{"formula": "orthorhombic WSnO₄", "sg": "Cmmm", "observed": "WSnO4 (phase not stated): formation enthalpy -1163 kJ/mol (298 K)", "xc": "PBEsol", "E_form [eV/atom]": -1.73}
{"formula": "rhombohedral ordered Sn₀.₈Ge₀.₂S₀.₆Te₀.₄", "sg": "R3m", "case": "biaxial ε_∥ = -0.5%, (0001) plane", "xc": "PET-OMAD-S (machine-learned potential)", "volume per atom [A^3/atom]": 25.2}
{"formula": "trigonal AgSbSeTe", "sg": "P3m1", "case": "biaxial ε_∥ = -2%, (0001) plane", "xc": "HSE06@PBE", "theoretical energy gap [eV]": 0.61}
{"formula": "cubic HfNb₃N₄", "sg": "Pm3̄m", "xc": "PBE", "average DOS within approximately ±0.2 eV of the Fermi level [states/eV per atom]": 0.456}
{"formula": "orthorhombic Ag₂NiSn", "sg": "Pmmn", "xc": "TPSS", "remark": "doubtful: it includes the strain energy of another functional's geometry", "E_form [eV/atom]": 0.00}
{"formula": "monoclinic ordered GaAs₀.₇₅P₀.₂₅", "sg": "Cm", "case": "biaxial ε_∥ = -2%, (001) plane", "observed": "GaAs0.75P0.25 (alloy, F-43m): band gap 1.72 eV (film, photoluminescence)", "xc": "LDA", "theoretical min. direct gap [eV]": 0.680}
{"formula": "monoclinic VPt₂Se₄Te₂", "sg": "C2/m", "xc": "rSCAN", "net magnetic moment μ [μB per atom]": 0.20}
{"formula": "IrNiSi2", "sg": "Pmn21", "xc": "LDA", "volume per atom [A^3/atom]": 12.9}
{"formula": "monoclinic Pb₂ZrSnSe₆", "sg": "Cm", "case": "shear strain of +1.5% between the [100] and [010] directions", "xc": "r2SCAN", "theoretical energy gap [eV]": 1.02}
{"formula": "Ni2AsSb", "sg": "P-6m2", "case": "+3% uniaxial strain along [11-20]", "xc": "PBE", "theoretical energy gap [eV]": 0.00}
{"formula": "rhombohedral K₄ZnP₂", "sg": "R3̄m", "xc": "PBEsol", "remark": "doubtful", "average high-frequency dielectric constant": 4.730, "orientationally averaged refractive index in the long-wavelength limit": 2.175}
{"formula": "monoclinic ordered WSe₁.₇₅S₀.₂₅", "sg": "Cm", "case": "shear strain of +0.75% between the [001] and [010] directions", "xc": "GFN1-xTB (tight binding)", "remark": "doubtful", "electron effective mass [mₑ]": 0.63}